Simulation summary

Task: estimate the LAK result for a sheet of MoSSe (+1.5% biaxial strain in its plane) (remark: doubtful).
Answer: ionization energy 5.55 eV

Task: estimate the rev-vdW-DF2 result for PbSe [Cmcm] (+2.4% uniaxial strain along [100], other dimensions held) (remark: without LO-TO splitting).
Answer: highest-frequency Γ mode without LO–TO splitting 138 cm^-1

Task: estimate the DFT (PBEsol) result for TaGe [P63/mmc] (at 4 GPa, started as NiAs type).
Answer: crystallographic density Dx 13.09 g/cc, average nearest-neighbor distance ⟨dNN⟩ 2.681 Å and shortest interatomic distance involving Ta 2.681 Å

Task: estimate the DFT (PBEsol) result for dhcp Al [P63/mmc] (+2% biaxial strain in the (0001) plane).
Answer: average volume per atom 16.5 Å^3/atom
When unstrained Al (Fm-3m) is measured, the volume is 16.41 Å³/atom (diffraction).

Q: What does SCAN give for NiAs-type CrSb [P63/mmc] (spins ferromagnetic)?
A: The density of states within about 0.4 eV of the Fermi energy is 0.430 states/eV per atom, the electron spin polarization in an energy window around EF is 63.79 % and the highest spin magnetic moment among all atomic sites is 3.192 μB.
When CrSb (B8_1 (NiAs type), P63/mmc) is measured, the ordered moment is 2.7 μB (for Cr, given as 2S, below Neel point, neutron diffraction).

Task: estimate the RPBE result for PbCaZr2O6 [P4/mmm] (remark: doubtful: it includes the strain energy of another functional's geometry).
Answer: formation energy from the elements -2.64 eV atom⁻¹

Task: estimate the DFT (PBEsol) result for YNbO4 [P2/c] (+1% biaxial strain in the (010) plane).
Answer: static dielectric constant 17.6

Task: estimate the SevenNet-l3i5 (machine-learned potential) result for Bi2MnFeO6 [R3, #146] ((0001) plane strained biaxially by -1.5%).
Answer: elastic strain energy 4.013 meV/atom and average in-plane stress (tensile positive) -3.242 GPa

Q: What does PET-OMAD-S (machine-learned potential) give for w-boron nitride (shear strain of +2.25% between the [1-100] and [11-20] directions)?
A: The elastic strain energy is 3.325 meV/atom and the shear stress component is 8.064 GPa.

Task: estimate the PET-OMAD-S (machine-learned potential) result for GaAl2 [P-3m1, #164] (+3% strain applied along the [0001] axis).
Answer: softest optical mode frequency at q = 0 (negative if unstable) 70.06 cm^-1

Task: estimate the DFT (PBE) result for Pb3HgMgTe5 [R3m, #160] (external pressure of 4 GPa).
Answer: calculated bandgap energy 0.00 eV

Task: estimate the Tersoff (force field) result for Ge3Si [R-3m] (+1% biaxial strain in the (0001) plane).
Answer: elastic strain energy 2.605 meV/atom and average in-plane stress (tensile positive) 1.867 GPa

Task: estimate the MACE-MPA-0 (machine-learned potential) result for GaAlSb2 [P3m1, #156].
Answer: average volume per atom 29.9 Å^3/atom

Q: What does PBEsol+U give for Hf2SnGeO8 [Cm, #8]?
A: The calculated Eg (direct) is 2.674 eV.

Task: estimate the MACE-MPA-0 (machine-learned potential) result for ScInNb2O8 [P2, #3].
Answer: average volume per atom 12.3 Å^3/atom

Task: estimate the TPSS result for HfSi7C8 [Pm] (remark: doubtful: it includes the strain energy of another functional's geometry).
Answer: formation energy from the elements -0.25 eV atom⁻¹

Q: What does DFT (PBEsol) give for La3Ti2RuO9 [P4/mmm]?
A: The average volume per atom is 12.0 Å^3/atom.

Q: What does PET-OMat-S (machine-learned potential) give for LiLaCdAs2 [Pmmm, #47]?
A: The Voigt–Reuss–Hill shear modulus is 27.79 GPa, the isotropic Young's modulus in the Voigt–Reuss–Hill (VRH) scheme is 71.23 GPa, the Poisson's ratio (Voigt–Reuss–Hill average) is 0.282, the aggregate compressional wave velocity VP is 3.873 km s⁻¹, the polycrystalline transverse sound velocity is 2.135 km s⁻¹ and the Debye temperature ΘD from the average sound velocity is 251.9 K.

Task: estimate the AM05 result for a two-dimensional crystal of Pt3Se4Te2.
Answer: density of states within about 0.2 eV of the Fermi energy 0.256 states/eV per atom

Task: estimate the DFT (PBEsol) result for barium iron niobate [I4/mmm, #139].
Answer: highest spin magnetic moment among all atomic sites 3.789 μB

Q: What does DFT (r2SCAN) give for 4H-silicon carbide [P63mc, #186] (ε = +3% along [0001], all other strain components zero) (remark: without LO-TO splitting)?
A: The highest-frequency Γ mode without LO–TO splitting is 878 cm^-1.
In experiments on unstrained SiC (3-layer polytype, F-43m), the highest zone-centre phonon is 795 cm⁻¹ (Raman).

Q: What does PBE+D3(BJ) give for InGa3S4 [P3m1, #156]?
A: The incompressibility is 33 GPa.

Q: What does PET-OMat-S+D3(BJ) (machine-learned potential) give for gamma-InSe [R3m] (remark: without LO-TO splitting)?
A: The highest-frequency Γ mode without LO–TO splitting is 221 cm^-1.
In experiments on it, the highest zone-centre phonon is 225 cm⁻¹ (γ (3R), single crystal, A1 nonpolar mode, Raman scattering).

Q: What does DFT (PBEsol) give for Li4PCl [R-3m, #166] ((0001) plane strained biaxially by -1%)?
A: The unit cell dimension a is 4.164 Å, the unit-cell parameter c is 21.25 Å, the crystallographic density Dx is 1.470 g/cc, the average nearest-neighbor distance ⟨dNN⟩ is 2.436 Å, the minimum first-shell coordination distance d_min of P is 2.349 Å and the longest P bond length in the first coordination shell is 2.443 Å.

Q: What does rev-vdW-DF2 give for a sheet of GaS (remark: doubtful: the cell isn't fully relaxed)?
A: The electron affinity χ is 3.97 eV.

Q: What does GFN1-xTB (tight binding) give for W4SSe7 [P3m1, #156] (-1% strain applied along the [11-20] axis)?
A: The hole effective mass mh* harmonically averaged over directions is 0.929 mₑ, the elastic strain energy is 1.073 meV/atom and the tension-positive uniaxial stress is -1.885 GPa.

Task: estimate the DFT (PBEsol) result for LiNbO3-type InFeO3 [R3c, #161] (+2% (11-20) biaxial strain, out-of-plane dimension fixed) (remark: not the ground state).
Answer: magnetic moment 0.71 μB per atom

Q: What does PET-MAD-S 1.6 (machine-learned potential) give for GaAl2N3 [Cm, #8]?
A: The average volume per atom is 10.7 Å^3/atom.

Q: What does MACE-MPA-0+D3(BJ) (machine-learned potential) give for WMoS3Se [P3m1] (+1% biaxial strain in the (0001) plane, other dimensions held)?
A: The elastic strain energy is 3.411 meV/atom and the average in-plane stress (tensile positive) is 2.890 GPa.

Q: What does DFT (PBE) give for PtNiGe [Pm] (+1.6% biaxial strain in the (010) plane)?
A: The density of states within about 0.4 eV of the Fermi energy is 0.284 states/eV per atom, the elastic strain energy is 0.799 meV/atom and the average in-plane stress (tensile positive) is 0.613 GPa.

Q: What does DFT (PBE) give for manganese selenide [F-43m, #216] (AFM, alternating (111) planes)?
A: The magnetic moment is 0.00 μB per atom.

Task: estimate the r2SCAN+rVV10 result for BaCaSi4 [P-3m1, #164].
Answer: density of states within about 0.2 eV of the Fermi energy 0.224 states/eV per atom